PBEsol run on SnSi₂O₆ in C2, monoclinic, -0.75% biaxial strain in the (001) plane (remark: doubtful) finished: harmonic average of the effective mass of holes over crystal directions = 3.158 m_0
PBE0@PBE run on Sn₂MgO₃ in P4/nmm, tetragonal finished: calculated minimum direct band gap = 3.230 eV
PBEsol run on KCuBrI in R3m, rhombohedral, at 1.5 GPa finished: harmonic average of the effective mass of holes over crystal directions = 0.914 m_0
r2SCAN+rVV10 run on ordered WSe₀.₇₅Te₁.₂₅ in P3m1, trigonal, +1.6% biaxial strain in the (0001) plane finished: harmonic average of the effective mass of holes over crystal directions = 1.164 m_0
PBEsol run on LaYScAlO₆ in I-4, tetragonal finished: E_f = -3.49 eV atom⁻¹
MACE-MPA-0 (machine-learned potential) run on Ge₂ZrSnO₆ in P4/mmm, tetragonal (remark: without LO-TO splitting) finished: top zone-centre optical mode = 839 cm-1
PBE run on SbP₄TaO₁₀ in Pc, monoclinic, -1.5% biaxial strain in the (010) plane (remark: doubtful) finished: harmonic average of the effective mass of holes over crystal directions = 1.682 m_0
PW91 run on ordered Cd₀.₇₅Zn₀.₂₅Se in P3m1, trigonal, +3% uniaxial strain along [11-20] finished: harmonic average of the effective mass of holes over crystal directions = 0.196 m_0
PBE run on FeCoPtNi in Pmmm, orthorhombic finished: B_0 = 206 GPa
PBE run on CaGa₂ in P6/mmm, hexagonal finished: D(E_F) = 0.446 states/eV per atom, average band velocity magnitude at E_F = 6.842 10⁵ m/s
PBEsol run on NaLiNb₂O₆ in R3, rhombohedral, at 4.5 GPa finished: a = 5.266 Å, c-axis lattice parameter = 13.64 Å, ρ = 4.739 g/cm³, mean nearest-neighbor separation = 1.944 Å, shortest Nb nearest-neighbour distance = 1.879 Å, d_max from Nb to its first coordination shell = 2.087 Å
r2SCAN run on SrPbO₂ in R-3m, rhombohedral, at 4 GPa finished: cell volume per atom = 16.8 Å³/atom
WC run on argutite (GeO₂), +1.6% uniaxial strain along [100] finished: calculated band gap E_g = 1.00 eV [expt.: unstrained GeO2 (rutile, P42/mnm): band gap = 4.68 eV (10 K, optical absorption)]
PET-MAD-S 1.6+D3(BJ) (machine-learned potential) run on W4Se5Te3 in Cm, +5.4% shear strain between [100] and [010] finished: strain energy = 2.186 meV per atom, σ_shear = 0.523 GPa
PBEsol run on defect chalcopyrite ZnIn₂Se₄, +1.5% biaxial strain in the (001) plane (remark: doubtful) finished: ε_∞ (isotropic average) = 8.168, n_avg (long-wavelength limit, mean over directions) = 2.858 [expt.: ZnIn2Se4 (I-4): electronic permittivity = 6.84 (film, nanostructure, transmittance and reflectance)]
r2SCAN run on TaBiP₂O₁₀ in Pm, monoclinic (remark: doubtful) finished: density of states within about 0.4 eV of the Fermi energy = 0.346 states/eV per atom
LDA run on SnSi₅ in P3m1, trigonal finished: Voigt–Reuss–Hill shear modulus = 54.06 GPa, polycrystalline Young's modulus (Hill) = 133.4 GPa, elastic stiffness c11 = 160.0 GPa, elastic stiffness c12 = 49.05 GPa, elastic stiffness c13 = 38.83 GPa, elastic stiffness c33 = 178.5 GPa
r2SCAN run on InGa₃Al₄N₈ in Cm, monoclinic, +1% uniaxial strain along [001] finished: electron band mass = 0.25 m_0
PBEsol run on InScNAs in P3m1, trigonal, on the lattice of InGaNAs finished: density of states within about 0.2 eV of the Fermi energy = 0.377 states/eV per atom
SevenNet-0 (machine-learned potential) run on BiRuO₃ in R3c, rhombohedral (remark: doubtful: it relaxed to a cell whose proportions differ from the given one's by over 8%; without LO-TO splitting) finished: top zone-centre optical mode = 451 cm-1
HSE03 run on GeSSe, freestanding sheet, on the lattice of SnSSe finished: calculated band gap E_g = 0.84 eV
LAK run on ordered Hf₀.₇₅Ti₀.₂₅O₂ in Pmmm, orthorhombic (remark: doubtful: it includes the strain energy of another functional's geometry) finished: ΔE vs. Immm order = 9.718 meV per atom
WC run on RuCo2PtSi4 in R-3m (remark: doubtful: it includes the strain energy of another functional's geometry) finished: E_f = -0.41 eV atom⁻¹
r2SCAN run on ThB₂C in R-3m, rhombohedral finished: cell volume per atom = 12.4 Å³/atom